compound, space group, system, functional, remark, result, expt.
tetragonal BaTiO3, P4mm, -0.75% biaxial strain in the (001) plane, DFT (PBE), without LO-TO splitting, highest-frequency Γ mode without LO–TO splitting 592 cm-1, "unstrained BaTiO3 (P4mm): highest zone-centre phonon = 519 cm⁻¹ (polycrystal, Raman)"
Ge2CO2, -, two-dimensional crystal, PBE0@PBE, -, calculated bandgap energy 3.88 eV, -
PbZnTe2, "R-3m, rhombohedral", -, PET-OMat-S (machine-learned potential), -, Hill shear modulus 10.11 GPa; aggregate Young's modulus Y (VRH) 28.20 GPa; C11 58.68 GPa; C12 39.91 GPa; C13 33.86 GPa; C33 70.34 GPa, -
Na3Ba3BiP2, "P-6, hexagonal", -, HSE06@PBE, -, calculated bandgap energy 1.11 eV, -
TiCu, "P-6m2, hexagonal", -0.8% biaxial strain in the (0001) plane, MACE-MPA-0 (machine-learned potential), -, atomic volume 14.4 A^3/atom, unstrained TiCu (P4/mmm): volume = 14.08 Å³/atom (diffraction)
MoFeGa, "I4mm, tetragonal", "+3.6% uniaxial strain along [001], other dimensions held", DFT (PBEsol), doubtful, average nearest-neighbor distance 2.526 angstrom; distance from gallium to the closest atom in its first coordination shell 2.513 angstrom; longest center-to-vertex distance in the Ga coordination polyhedron 3.093 angstrom, -
NbSnS4, "P-3m1, trigonal", -, DFT-LDA, -, DOS within ~0.2 eV of EF 0.355 states/eV per atom, -
Li2NbOF5, "P3_1, trigonal", -, HSE06@PBE, -, calculated minimum direct energy gap 6.483 eV, -
chalcopyrite AgInSe2, -, -, MACE-MPA-0 (machine-learned potential), -, atomic volume 29.1 A^3/atom, volume = 27.00 Å³/atom (diffraction)
ScInAl2N4, "I-4, tetragonal", -, DFT (PBEsol), -, calculated minimum direct energy gap 2.775 eV, -
Sn2Ge5Si, "P3m1, trigonal", +2.25% shear strain between [11-20] and [1-100], GFN1-xTB (tight binding), -, E_strain 0.890 meV/atom; shear stress τ 0.502 GPa, -
SrAu2, "P6/mmm, hexagonal", "-1.5% biaxial strain in the (0001) plane, other dimensions held", PBE+D3(BJ), -, DOS within ~0.2 eV of EF 0.323 states/eV per atom; mean Fermi velocity ⟨vF⟩ 8.059 10⁵ m/s; E_strain 7.766 meV/atom; ⟨σ∥⟩ (tension positive) -3.455 GPa, -
GaAlN2, "P3m1, trigonal", -1% biaxial strain in the (0001) plane, r2SCAN meta-GGA, -, atomic volume 10.8 A^3/atom, -
BaCaRu2O6, "Amm2, orthorhombic", -, AM05, -, net magnetic moment μ 0.35 Bohr magnetons per atom, -
K2CuAs, "Cmcm, orthorhombic", -, DFT (PBEsol), -, directional harmonic mean hole mass ⟨1/mh*⟩⁻¹ 1.587 m_e, -
wurtzite SnC, "P6_3mc, hexagonal", -, HSE06@PBE, -, calculated minimum direct energy gap 1.762 eV, -
In4Se3S, "P-6m2, hexagonal", -, PET-MAD-S 1.6+D3(BJ) (machine-learned potential), -, K0 30 GPa, -
Sc4InN5, "Immm, orthorhombic", "+3% biaxial strain in the (001) plane, other dimensions held", r2SCAN meta-GGA, -, average nearest-neighbor distance 2.281 angstrom; distance from nitrogen to the closest atom in its first coordination shell 2.253 angstrom; longest center-to-vertex distance in the N coordination polyhedron 2.360 angstrom, -
MgGeO3, P4mm, at 1 GPa, PBE0@PBE, -, calculated bandgap energy 3.86 eV, "MgGeO3 (Pbca) at ambient pressure: optical gap = 5.68 eV (polycrystal, 295 K, diffuse reflectance)"
ZrTaSi4, "Pmma, orthorhombic", -, DFT-LDA, -, atomic volume 15.3 A^3/atom, -
GeSiO4, "P321, trigonal", -1.6% biaxial strain in the (0001) plane, DFT (PBE), -, atomic volume 16.9 A^3/atom, -
Ba2NbTiO6, "P4/mmm, tetragonal", -2% biaxial strain in the (110) plane, DFT (PBEsol), -, DOS within ~0.2 eV of EF 0.194 states/eV per atom; E_strain 12.55 meV/atom; ⟨σ∥⟩ (tension positive) -7.696 GPa, -
α-GeTe, R3m, +1.5% biaxial strain in the (0001) plane, DFT (PBE), -, wavenumber of the lowest-lying optical phonon at the Brillouin zone centre (negative if imaginary) 75.16 cm-1, -
PtCoOSe, "R3m, rhombohedral", +0.8% biaxial strain in the (0001) plane, DFT (PBEsol), -, mean Fermi velocity ⟨vF⟩ 3.325 10⁵ m/s; E_strain 0.857 meV/atom; ⟨σ∥⟩ (tension positive) 1.748 GPa, -
Sc2Ge2S5, "P-3m1, trigonal", -, r2SCAN meta-GGA, doubtful: it includes the strain energy of another functional's geometry, E_f -1.26 eV per atom, -
CuO, P42/mmc, -0.75% biaxial strain in the (001) plane, DFT (PBE), -, DOS within ~0.2 eV of EF 0.568 states/eV per atom; mean Fermi velocity ⟨vF⟩ 2.897 10⁵ m/s; E_strain 0.909 meV/atom; ⟨σ∥⟩ (tension positive) -1.450 GPa, -
HfZrNb3CN4, "Imm2, orthorhombic", -, r²SCAN+rVV10, -, DOS within ~0.2 eV of EF 0.397 states/eV per atom, -
RhAl3, Pm-3m, -, DFT-LDA, -, atomic volume 13.9 A^3/atom, -
cristobalite-type BPO4, "I-4, tetragonal", +0.75% biaxial strain in the (001) plane, DFT (PBEsol), -, calculated minimum direct energy gap 7.484 eV, -
NaBiS2, "P4/mmm, tetragonal", at 3 GPa, PW91, -, atomic volume 22.2 A^3/atom, -
CdZn2Se3, "P6_3mc, hexagonal", -, DFT (PBEsol), -, C33 112.6 GPa; C44 18.40 GPa, -
PtPd2Ni5Si8, "Pm, monoclinic", -, DFT (PBEsol), -, distance from platinum to the closest atom in its first coordination shell 2.395 angstrom; longest center-to-vertex distance in the Pt coordination polyhedron 2.831 angstrom, -